Computed values

Formula & Symmetry & Case & Method & Remark & Result & observed \\
\hline
TiSi2 & Fm-3m & - & MS2 & - & atomic volume 17.5 Å³/atom & TiSi2 (Fddd): volume 14.14 Å³/atom (diffraction) \\
Al2PAs & P3m1 & - & DFT-PBE & - & atomic volume 22.2 Å³/atom & - \\
InGa4AlN6 & P3m1 & - & DFT-PBE & doubtful: it includes the strain energy of another functional's geometry & E_f -0.41 eV per atom & - \\
ZrSiC2 & R3m & (0001) biaxial strain, ε = +1.5% & DFT-PBE & - & atomic volume 13.8 Å³/atom & - \\
Al2NP & Pmc21 & - & DFT (r2SCAN) & - & atomic volume 14.7 Å³/atom & - \\
molybdenum trisulfide (MoS3) & - & sheet, +1.5% uniaxial strain along the shortest lattice vector, other dimensions fixed & hybrid DFT (HSE06) & doubtful: the cells may differ in a second way, such as a distortion that only some of them made, so their differences needn't come from the stated change & E_vac − E_VBM 7.10 eV & - \\
MgNd2Cu2 & P4/mbm & -0.8% biaxial strain in the (001) plane & DFT-PBEsol & - & lattice parameter a 7.501 Å; c 3.927 Å; mass density 6.612 g cm⁻³; average distance from each atom to its closest neighbor 2.797 Å; distance from neodymium to the closest atom in its first coordination shell 2.942 Å; d_max from Nd to its first coordination shell 2.976 Å & unstrained MgNd2Cu2 (P4/mbm): a = 7.783, c = 3.84 Å (diffraction) \\
cubic barium titanate & - & - & DFT-PBEsol & - & atomic volume 12.6 Å³/atom & volume 12.89 Å³/atom (diffraction) \\
Pt4B3 & C2/c & - & DFT-PBEsol & - & mean distance d_avg of the 5 nearest atoms from the Pt site 2.281 Å & - \\
WSn3S7Se & P3m1 & - & rev-vdW-DF2 & - & E_f -0.45 eV per atom & - \\
CuFeSi2 & Pmn21 & - & DFT-PBEsol & - & mass density 5.935 g cm⁻³; average distance from each atom to its closest neighbor 2.293 Å; lattice parameter a 3.098 Å; b 5.373 Å; c 5.901 Å; mean distance d_avg of the 10 nearest atoms from the Fe site 2.512 Å & - \\
HgMg7Se6Te2 & Amm2 & - & PET-OMAD-S (machine-learned potential) & - & Voigt–Reuss–Hill shear modulus 12.41 GPa; Young's modulus E in the Hill approximation 33.92 GPa & - \\